Simulation summary

Sr₂HfZrO₆ (No. 25) / DFT (PBEsol) / atomic volume 14.0 A^3/atom
Pb₃SnS₂Te₂ (No. 123) / PET-OMat-S (machine-learned potential) / atomic volume 31.1 A^3/atom
TlFeO3 (R-3c), -2% biaxial strain in the (10-10) plane / MACE-MPA-0 (machine-learned potential) / atomic volume 12.2 A^3/atom; vs expt.: unstrained TlFeO3 (Pnma): volume = 11.28 Å³/atom (diffraction)
Tl₂ClBr (No. 123) / DFT (PBE) / atomic volume 31.4 A^3/atom
cesium silver bismuth chloride (No. 225), at 4 GPa / r²SCAN+rVV10+SOC / atomic volume 27.9 A^3/atom; vs expt.: Cs2AgBiCl6 (Fm-3m) at ambient pressure: volume = 31.43 Å³/atom (293 K, diffraction)
AlBAs₂ (No. 164) / PBE+D3(BJ) / atomic volume 17.4 A^3/atom
K₂NiO₂ (No. 139), -3.6% biaxial strain in the (001) plane / SevenNet-l3i5 (machine-learned potential) / atomic volume 19.7 A^3/atom; vs expt.: unstrained K2NiO2 (I4/mmm): volume = 20.06 Å³/atom (diffraction)
RuSi₂ (No. 225) / DFT (PBEsol) / atomic volume 15.0 A^3/atom